Calculated properties

WC gives L12 Mn3Pt in Pm-3m, #221 (+1.2% uniaxial strain along [110]) a DOS near E_F (about ±0.2 eV) of 1.306 states/eV per atom, an average band velocity magnitude at E_F of 2.458 10⁵ m/s, a spin polarization near the Fermi level of -38.08 % and a largest local spin magnetic moment μ_spin of 3.586 μ_B. As measured, unstrained Mn3Pt (Pm-3m) has an ordered moment of 3 μB (for Mn, 77 K, neutron powder diffraction). DFT-r2SCAN predicts that LaCu2Ga3 in P6/mmm, #191 (-0.8% biaxial strain in the (10-10) plane) has a lattice constant c of 4.070 Å, a calculated density of 7.682 g/cm³, a mean nearest-neighbour (NN) spacing of 2.652 Å, a shortest center-to-vertex distance in the Cu coordination polyhedron of 2.555 Å, a distance from copper to the furthest atom in its first coordination sphere of 2.580 Å and a strain along the (10-10) plane normal of 0.723 %.